First-principles data

| Compound | Symmetry | Case | Functional | Cell volume per atom [Å³ per atom] | experiment |
|---|---|---|---|---|---|
| GaAl3As3Sb | Cm | ε_biax = -0.5% in the (100) plane | GGA-PBEsol | 24.0 | - |
| LuAgO | P4/nmm | - | HSE | 17.9 | - |
| calcium thioaluminate | I422 | - | HSE | 22.0 | - |
| Hf3TiC2N2 | P4/mmm | - | r2SCAN+SOC | 11.5 | - |
| MgCd2Te3 | P3m1 | - | GGA-PBEsol | 33.9 | - |
| VNi | P21/m | +1.6% [010] uniaxial strain | GGA-PBEsol | 11.6 | - |
| CsNa2P | Pmmn | - | r2SCAN0 | 31.6 | - |
| Y3AsTe2 | P-3m1 | - | PET-OMat-S (machine-learned potential) | 27.8 | - |
| HfSnO4 | I41/amd | - | revTPSS | 13.1 | - |
| Ga2B4As3Sb3 | P3m1 | ε_biax = +1% in the (0001) plane | PET-OMat-S (machine-learned potential) | 19.6 | - |
| TiHg | P4/mmm | - | OFR2 | 18.3 | volume = 18.29 Å³/atom (diffraction) |
| KC2S2 | I4/mmm | - | GGA-PBEsol | 24.1 | - |
| Pd9InSn2 | P-3m1 | - | optPBE-vdW | 16.7 | - |
| BeZn5S4Te2 | P3m1 | - | GGA-PBEsol | 21.0 | - |
| magnesium indium selenide | I-42m | - | GGA-PBEsol | 27.7 | - |
| RuTaO4 | I41md | - | r²SCAN | 11.2 | - |
| iron thiochromite | C2/m | - | r2SCAN-L | 13.7 | FeCr2S4 (Fd-3m): volume = 17.85 Å³/atom (diffraction) |
| Sr2CdSe2F2 | P-4m2 | - | r²SCAN | 22.3 | - |
| Cr2Fe3CoGa2C2 | Fmmm | - | GGA-PBEsol | 10.5 | - |
| Sr2LaFeRu2O9 | P-3m1 | - | GGA-PBEsol | 12.0 | - |
| La2NiCu | Amm2 | - | MACE-MPA-0 (machine-learned potential) | 24.1 | - |
| Ta2W3Ni | R-3m | - | r²SCAN | 16.1 | - |
| TiIrRuGe | I-4m2 | - | GGA-PBEsol | 14.0 | - |
| BaBeGeO4 | Cm | - | HSE | 14.4 | - |